Computed values

Q: What does r²SCAN give for Sn2Si3C3 in Pm (remark: without LO-TO splitting)?
A: The highest zone-center phonon frequency is 991 cm-1.

Task: estimate the PET-OMat-S (machine-learned potential) result for Ag3Cs3P2 in R-3m.
Answer: volume 33.5 Å³/atom

Task: estimate the GGA-PBEsol result for Ca3ZnO4 in Pm-3m.
Answer: volume 12.7 Å³/atom

Task: estimate the HSE result for VTlK2Se4 in I-42m (+2% uniaxial strain along [001], other dimensions held).
Answer: calculated band gap 2.18 eV

Q: What does GGA-PBEsol give for WTiSiGe3 in Cm?
A: The formation energy is -0.28 eV/atom.

Task: estimate the HSE result for GaCuSe2 in R-3m.
Answer: volume 22.9 Å³/atom
As measured, GaCuSe2 (I-42d) has a volume of 21.76 Å³/atom (293 K, diffraction).

Task: estimate the PET-MAD-S 1.6 (machine-learned potential) result for Ba4SSe3 in R-3m (on the lattice of Pb4SSe3).
Answer: lowest optical phonon at the zone centre (negative if imaginary) 71.68 cm⁻¹

Task: estimate the r²SCAN result for SnCu2Te3 in Imm2 (at 6 GPa).
Answer: lowest optical phonon at the zone centre (negative if imaginary) 39.30 cm⁻¹

Task: estimate the GGA-PBEsol result for Ga4GeO4 in I-4.
Answer: formation energy -1.24 eV/atom

Task: estimate the GGA-PBEsol result for SnPbSSe in R3m (-3% biaxial strain in the (0001) plane).
Answer: volume 25.2 Å³/atom

Q: What does GLLB-SC give for lucabindiite (KAs4O6Cl)?
A: The calculated smallest direct gap is 5.824 eV.

Task: estimate the r2SCAN+SOC result for Ti3NbGa2N2 in P3m1.
Answer: volume 13.2 Å³/atom

Q: What does PBEsol+SOC give for NaSnH in P21/m?
A: The formation energy is -0.13 eV/atom.

Task: estimate the PBEsol+D3(BJ) result for white tin (Sn) (-2% biaxial strain in the (110) plane).
Answer: volume 25.2 Å³/atom
Measurements on unstrained Sn (I41/amd) find a volume of 27.05 Å³/atom (diffraction).

Task: estimate the DFT-LDA result for CuAg3Cl4 in I-42m.
Answer: calculated band gap 0.36 eV

Task: estimate the GGA-PBEsol result for akimotoite (MgSiO3) in R-3 (+1.5% uniaxial strain along [1-100], other dimensions held).
Answer: energy relative to the unstrained cell 2.626 meV/atom and uniaxial stress, positive in tension 6.266 GPa

Q: What does GGA-PBEsol give for GaSnKF6 in P312?
A: The formation energy is -2.52 eV/atom.

Task: estimate the HSE06+D3(BJ) result for WMoS3Se in Cm.
Answer: volume 17.2 Å³/atom

Q: What does r²SCAN give for Hf2NbV5S12 in P1 (+3.6% biaxial strain in the (001) plane)?
A: The lowest optical phonon at the zone centre (negative if imaginary) is 63.35 cm⁻¹.

Task: estimate the HSE result for Ag2Ga2S3Te in C2.
Answer: volume 23.8 Å³/atom

Task: estimate the SevenNet-0+D3(BJ) (machine-learned potential) result for ZnTe in P6422 (remark: without LO-TO splitting).
Answer: highest zone-center phonon frequency 179 cm-1
Measurements on ZnTe (zinc blende, F-43m) find a highest zone-centre phonon of 177 cm⁻¹ (single crystal, 300 K, off-resonance Raman).

Q: What does SevenNet-l3i5 (machine-learned potential) give for InScY2N4 in Cmmm?
A: The bulk modulus is 164 GPa.

Q: What does DFT-LDA give for wurtzite CdSe in P63mc (-2% biaxial strain in the (10-10) plane)?
A: The calculated smallest direct gap is 0.411 eV.
In the lab, unstrained CdSe (P63mc) shows a band gap of 1.74 eV (300 K).

Q: What does HSE give for ordered Ge0.75Si0.25 in P-4m2 (at 8 GPa)?
A: The calculated band gap is 0.92 eV.

Task: estimate the HSE06@PBE result for rock-salt CsBr.
Answer: calculated band gap 5.56 eV
Measurements on CsBr (Pm-3m) find a band gap of 7.3 eV.

Task: estimate the TM result for ZrRuI6 in P31m (remark: doubtful: it includes the strain energy of another functional's geometry).
Answer: formation energy -0.89 eV/atom

Task: estimate the HSE06+D3(BJ) result for ZrTe in P4/nmm (+2.4% biaxial strain in the (001) plane).
Answer: volume 23.2 Å³/atom
As measured, unstrained ZrTe (P-6m2) has a volume of 23.68 Å³/atom (diffraction).

Task: estimate the HSE result for CdNaKS2 in I-4m2 (remark: doubtful: it includes the strain energy of another functional's geometry).
Answer: formation energy -1.00 eV/atom

Q: What does PBEsol+SOC give for ZnPt2Fe in P4/mmm?
A: The net magnetic moment is 0.86 μB/atom.

Task: estimate the GGA-PBEsol result for Ti2Pt2GeSn in R3m (remark: doubtful).
Answer: mean electronic relative permittivity 19.84 and long-wavelength refractive index (mean over directions) 4.455

Q: What does GGA-PBEsol give for PbK2Cl6 in P-3m1?
A: The volume is 29.1 Å³/atom.

Q: What does mBEEF give for Sn2MgS2Se in Immm?
A: The mean electron effective mass is 0.27 m_e.